Computed values

Q: What does DFT (PBE) give for trilayer nickelate La<sub>4</sub>Ni<sub>3</sub>O<sub>8</sub> (ε<sub>biax</sub> = +2% in the (001) plane, all other strains zero)?
A: The mean distance to the nearest neighbour is 2.191 Å, the shortest distance from La to its first shell of neighbours is 2.387 Å and the longest distance from La to its first shell of neighbours is 2.671 Å.

Task: estimate the LDA+SOC result for trigonal HfMo<sub>3</sub>N<sub>4</sub> (space group P-3m1) ((0001)-plane biaxial strain: -4.5%).
Answer: density of states within about 0.2 eV of the Fermi level 0.347 states/eV per atom

Task: estimate the MACE-MPA-0 (machine-learned potential) result for rhombohedral HfNbO₄ (space group R-3m).
Answer: volume 10.8 Å³/atom

Measurements on Ga2AlN3 (alloy, P63mc) find a band gap of 4.09 eV (film, photoluminescence peak).
Q: What does TPSS give for trigonal Ga<sub>2</sub>AlN<sub>3</sub> (space group P3m1) (P3m1 atomic arrangement with 17% mixed pairs)?
A: The theoretical band gap is 2.31 eV.

Q: What does DFT (PBE) give for Ca2Sn2Se3Te3 (space group Cm)?
A: The formation energy is -0.80 eV/atom.

Q: What does MACE-MPA-0 (machine-learned potential) give for trigonal AgCuIn<sub>2</sub> (space group P3m1)?
A: The formation energy is 0.13 eV/atom.

Q: What does DFT (PBEsol) give for tetragonal Cu<sub>2</sub>Mn<sub>2</sub>AsSb (space group P4mm) (uniaxially strained by -2.4% along [001]) (remark: not the ground state)?
A: The magnetic moment is 1.22 μB/atom.

Q: What does rev-vdW-DF2 give for trigonal Cd<sub>3</sub>ZnSe<sub>4</sub> (space group P3m1)?
A: The theoretical band gap is 0.41 eV.

Q: What does DFT-LDA give for CdZnPF (space group P-6m2)?
A: The density of states within about 0.2 eV of the Fermi level is 0.097 states/eV per atom.

Task: estimate the PBE+U result for BaCaTi2O6 (space group I-42m).
Answer: volume 12.5 Å³/atom

Q: What does r2SCAN+rVV10 give for cubic PdSe<sub>2</sub> ((111)-plane biaxial strain: +0.8%)?
A: The density of states within about 0.4 eV of the Fermi level is 0.550 states/eV per atom.

Q: What does DFT (PBE) give for tetragonal Ba<sub>2</sub>ZrTiO<sub>6</sub> (space group P4/mmm) (sheared by +2.25% between the [001] and [100] axes)?
A: The hole mass (harmonic mean over directions) is 1.216 m_e.

Task: estimate the rev-vdW-DF2 result for SnGeS2 (space group Pmn21) (+1.8% shear strain between [001] and [100]).
Answer: hole mass (harmonic mean over directions) 0.320 m_e, energy relative to the unstrained cell 0.949 meV/atom and shear stress 0.740 GPa

Task: estimate the PBE+U result for orthorhombic Gd<sub>3</sub>O<sub>4</sub>Br (space group Cmcm).
Answer: largest spin moment on one atom 6.840 μB

Task: estimate the PET-MAD-S 1.6 (machine-learned potential) result for monoclinic ZnCd<sub>5</sub>Se<sub>5</sub>Te (space group Cm).
Answer: volume 28.7 Å³/atom

As measured, MoSSe (P3m1) has a band gap of 1.96 eV (film, 1 layer, 13 K, scanning tunnelling spectroscopy).
Task: estimate the HSE06@PBE result for trigonal MoSSe (space group P3m1) ((0001)-plane biaxial strain: +1.5%).
Answer: theoretical band gap 0.79 eV